Calculated properties

1. alpha-GeTe (R3m), (11-20) surface, 10.5 Å film: hybrid DFT (HSE06) calculated VBM–CBM gap 1.0 eV; vs lab value: bulk GeTe (R3m): optical gap 0.8 eV (crystalline, approximate absorption edge, probably Burstein-shifted above the true gap)
2. delafossite PdCoO₂: DFT-PBE DOS near E_F (about ±0.4 eV) 0.339 states/eV per atom
3. alpha-PbO (P4/nmm): rev-vdW-DF2 formation energy per atom -1.2 eV atom⁻¹; vs lab value: formation enthalpy -52.4 kcal/mol (red, II)
4. HfZrTiN₃ (P3m1, trigonal), neutral N self-interstitial, +1.5% biaxial strain in the (0001) plane, 24-atom supercell: DFT (r2SCAN) DOS near E_F (about ±0.4 eV) 0.313 states/eV per atom
5. shandite Co₃Sn₂S₂: DFT-PBE largest local spin magnetic moment μ_spin 0.357 Bohr magnetons; vs lab value: ordered moment 0.3 μB (rhombohedral shandite, for Co, earlier transport measurements as cited)
6. Ga4AlAs5 (R3m), neutral Ga-on-As antisite (site 1 of 5), 30-atom cell: DFT-PBE calculated occupied-unoccupied gap 0.000 eV
7. schafarzikite-type ZnSb₂O₄, neutral interstitial Li, periodic cell with 28 atoms: DFT (LDA) calculated largest energy gap near the Fermi level 2.015 eV, calculated occupied-unoccupied gap 0.000 eV
8. Al₄P₂AsSb (R3m, rhombohedral), Se substitutional on Sb, 1 out of 4: PBE0 (remark: doubtful) total spin magnetic moment of the cell 0.250 Bohr magnetons, largest local spin magnetic moment μ_spin 0.014 Bohr magnetons
9. Hf₃CN₂ (010) surface (Immm, orthorhombic), film thickness 9.1 Å: revPBE DOS near E_F (about ±0.2 eV) 0.222 states/eV per atom
10. Si2CGe (P3m1), (11-20) surface, 5.3 Å film: optB86b-vdW (remark: doubtful: it includes the strain energy of another functional's geometry) surface energy γ 1.3 J/m²
11. ordered AlSb₀.₅As₀.₅ (P4̄m2, tetragonal), neutral As vacancy, 32-atom host supercell, chemical potentials taken from the elemental phases: DFT-PBEsol formation enthalpy 3.6 eV
12. LiAgTaNbO₆ (C2, monoclinic): DFT-PBE calculated largest energy gap near the Fermi level 2.370 eV, calculated occupied-unoccupied gap 2.370 eV
13. ordered AlP₀.₇₅As₀.₂₅ (I4̄2m, tetragonal), neutral interstitial O, -0.5% biaxial (001) strain, 40-atom supercell, elemental reference states: DFT-PBEsol formation enthalpy -2.0 eV
14. TiNbC₂ (P4/mmm, tetragonal): DFT (r2SCAN) Voigt–Reuss–Hill shear modulus 218.3 GPa, Hill-averaged Young's modulus 523.4 GPa, ν_H 0.199, longitudinal acoustic velocity (polycrystalline average) 9.545 km/s, isotropic aggregate V_S 5.853 km/s, Debye temperature from elastic constants 872.0 K
15. rock-salt ZnO (Fm-3m), (110) surface, 4.6 Å film: BLYP vacuum work function 4.9 eV; vs lab value: ZnO (wurtzite, P63mc): work function 4.5 eV (nominal, varies with doping and surface)
16. NaBH₈O₇ (P1̄, triclinic), neutral O vacancy (site 5 of 7), periodic cell with 34 atoms: PBE+D3(BJ) calculated largest energy gap near the Fermi level 3.951 eV, calculated occupied-unoccupied gap 3.951 eV
17. SrCl2 (Pnnm), (100) surface, 13.2 Å film: r2SCAN+D3(BJ)-ATM surface energy γ 0.4 J/m²
18. ScInAl2O6 (R3): DFT-PBEsol (remark: doubtful) direction-averaged hole mass m_h (harmonic mean) 2.207 m_e
19. In₄AlP₃As₂ (112̄0) surface (R3m, rhombohedral), film thickness 6.3 Å: DFT-PBE surface energy γ 0.6 J/m²
20. Be₄HfTi₃Si₄ (P2/m, monoclinic), neutral Si vacancy (site 2 of 2), 24-atom host supercell, chemical potentials taken from the elemental phases: PW91 (remark: doubtful: it includes the strain energy of another functional's geometry) formation enthalpy 2.8 eV
21. RuTeSe (010) surface (Pmn2₁, orthorhombic), film thickness 6.2 Å: DFT-PBE vacuum work function 4.7 eV
22. rhombohedral graphite (C), 2D sheet, number of layers: 2: DFT (r2SCAN) (remark: doubtful) vacuum work function 4.3 eV; vs lab value: C (graphene, P63/mmc): work function 4.6 eV (monolayer)
23. CoAgAl2 (P4/mmm), (110) surface, 8.1 Å film: DFT-PBEsol net spin moment 0.0 μ_B/atom
24. Bi2Te3 (R-3m), neutral Li interstitial, under +1% of biaxial strain in the (0001) plane, 35-atom cell: PBE+D3(BJ) maximum host-atom displacement 0.198 angstrom